Calculated properties

Calculations on CaPbC4N4S4 in C2 with HSE yield an average volume per atom of 18.7 Å^3/atom. Calculations on InAlGa2P2Bi2 in Amm2 with GAM yield an average volume per atom of 29.1 Å^3/atom. Calculations on GaInAsSb in P3m1 (under biaxial strain of -0.75% in the (11-20) plane) with r²SCAN yield an average volume per atom of 28.5 Å^3/atom. Experimentally, unstrained ScTe (P63/mmc) has a volume of 24.71 Å³/atom (293 K, diffraction). Calculations on ScTe (scandium monotelluride) in P63/mmc (under biaxial strain of -0.8% in the (0001) plane) with PET-OMat-S (machine-learned potential) yield an average volume per atom of 25.5 Å^3/atom. Calculations on Rb4SSe in R-3m with LDA yield an average volume per atom of 37.5 Å^3/atom. Calculations on MnPt2Ni9 in P-3m1 with GGA-PBEsol yield an average volume per atom of 11.4 Å^3/atom. Calculations on CoMn in Pm-3m with LAK (remark: doubtful) yield an average volume per atom of 12.9 Å^3/atom. Calculations on Ca2Cd3Se4Te in Cm with r²SCAN yield an average volume per atom of 25.5 Å^3/atom. With HSE12, we obtain for In2BC2 in I4/mmm an average volume per atom of 13.3 Å^3/atom. Calculations on InGaAlN3 in P3m1 (at 5 GPa) with GGA-PBEsol yield an average volume per atom of 12.0 Å^3/atom. With optB88-vdW, we obtain for Ti2WC2 in Cm an average volume per atom of 11.7 Å^3/atom. With GGA-PBEsol, we obtain for ordered SiS0.5Se1.5 in C2 an average volume per atom of 24.5 Å^3/atom. With r²SCAN, we obtain for ScHfZr3 in Cm an average volume per atom of 23.2 Å^3/atom. With r²SCAN, we obtain for Ni4InSb in C2/m an average volume per atom of 13.6 Å^3/atom. With SevenNet-0 (machine-learned potential), we obtain for CuAuSn in F-43m an average volume per atom of 20.7 Å^3/atom. With r2SCAN+D3(BJ), we obtain for GaBrI2 in P-1 an average volume per atom of 39.2 Å^3/atom.